First-principles data

Cs2ZnGe3Se8 in P212121, #19 | B3LYP (remark: it relaxed far from the starting structure) | theoretical band gap 2.7 eV; vs measured: band gap 2.31 eV (orthorhombic)
orthorhombic bixbyite Mn2O3 | r2SCANh | theoretical band gap 1.6 eV; vs measured: Mn2O3 (ζ, perovskite, P-1): band gap 0.45 eV (direct)
BiTeCl in P63mc, on the r2SCAN+rVV10 structure | QSGW with the vertex | theoretical band gap 2.1 eV; vs measured: band gap 0.7 eV (polar hexagonal layered, optical spectroscopy)
wurtzite GaN in P63mc, on the r2SCAN structure | HSE06 with spin-orbit coupling | theoretical band gap 3.2 eV; vs measured: band gap 3.44 eV (direct)
P2Se5 in P21/c, #14, at the r2SCAN+rVV10 geometry | r2SCANh | theoretical band gap 1.9 eV
NiWO4 in P2/c, #13, using the r2SCAN+U-optimized structure | G₀W₀@r2SCAN+U with spin-orbit coupling | theoretical band gap 4.1 eV; vs measured: band gap 2.97 eV (wolframite)
LaSbS2Br2 in P21/c, on the r2SCAN+rVV10 structure | B3LYP (remark: it relaxed far from the starting structure) | theoretical band gap 3.4 eV
CsYTe3O8 in R-3, #148, with r2SCAN cell and atomic positions | mTASK | theoretical band gap 4.7 eV
chromite (FeCr2O4) | HSE06 | theoretical band gap 3.1 eV; vs measured: FeCr2O4 (Fddd): band gap 2.5 eV (single crystal, 10 K, optical conductivity onset from reflectivity)
Cs2HgSe2 in Pbam, #55 | B3LYP | theoretical band gap 3.0 eV; vs measured: optical gap 3.0 eV (at an unstated temperature, by diffuse reflectance, on a powder)
ilmenite NiTiO3 in R-3, #148 | PBE | theoretical band gap 1.2 eV
CsInTe2 in C2/c | r2SCAN+D4 | theoretical band gap 1.9 eV; vs measured: CsInTe2 (I4/mcm): band gap 2.16 eV
NaGe3P3 in Pmc21, #26 | r2SCAN0 | theoretical band gap 2.6 eV; vs measured: optical gap 2.06 eV (at an unstated temperature, by diffuse reflectance)
antiferroelectric orthorhombic PbHfO3 | r2SCANh | theoretical band gap 3.9 eV; vs measured: band gap 3.4 eV (perovskite, optical measurement)
vacancy-ordered double perovskite Cs2SnBr6 in Fm-3m | HSE06 | theoretical band gap 2.8 eV
MgAl2O4 spinel, with r2SCAN cell and atomic positions | DD-RSH-CAM | theoretical band gap 9.3 eV
Ga2SnGeS6 in Fdd2, #43, at the r2SCAN+rVV10 geometry | G₀W₀@r2SCAN, plus r2SCAN's shift by spin-orbit coupling | theoretical band gap 2.6 eV
MnI2 in P-3m1, #164 | optB86b-vdW | theoretical band gap 1.4 eV; vs measured: MnI2 (P-3m1): band gap 4.4 eV (film, 1 layer, scanning tunnelling microscopy and spectroscopy)
Sr2(VO)3(SeO3)5 in Pnma, on the r2SCAN+U structure | LC-ωPBE | theoretical band gap 9.9 eV
Pb4FeSb6S14 in P21/c | HSE06, corrected for spin-orbit coupling | theoretical band gap 1.9 eV
InBr3 in C2/m, #12 | PBE0 | theoretical band gap 4.7 eV
defect chalcopyrite HgIn2Se4 | rVV10 | theoretical band gap 0.3 eV; vs measured: band gap 1.58 eV (experimental column of Table 2)
NaYbP2S6 in P-1, #2 | r2SCAN+D4 | theoretical band gap 0.0 eV
Cs2SnI6 in Fm-3m | SCAN | theoretical band gap 0.4 eV
half-Heusler TiCoSb in F-43m, #216 | r2SCAN+rVV10 | theoretical band gap 1.2 eV
GaSb | r2SCAN0 | theoretical band gap 1.7 eV; vs measured: band gap 0.72 eV (cubic, 300 K)
La4InSbS9 in P41212, #92 | r2SCANh | theoretical band gap 3.3 eV; vs measured: optical gap 2.07 eV
KSb in P21/c, #14, at the r2SCAN+rVV10 geometry | HSE06 | theoretical band gap 1.2 eV; vs measured: band gap 0.9 eV
PtSe2 in P-3m1, on the r2SCAN structure | DD-RSH-CAM with spin-orbit coupling | theoretical band gap 0.8 eV; vs measured: PtSe2 (1T, P-3m1): band gap 0.62 eV (film, bilayer, scanning tunneling spectroscopy)
weissbergite (TlSbS2) in P-1 | HSE06 | theoretical band gap 2.2 eV; vs measured: band gap 1.54 eV (300 K, indirect, electroabsorption)
calciotantite (CaTa4O11) | r2SCANh | theoretical band gap 5.0 eV; vs measured: band gap 4.5 eV (optical transmission)
monoclinic ZnAs2 | PBE0 | theoretical band gap 1.5 eV; vs measured: band gap 0.92 eV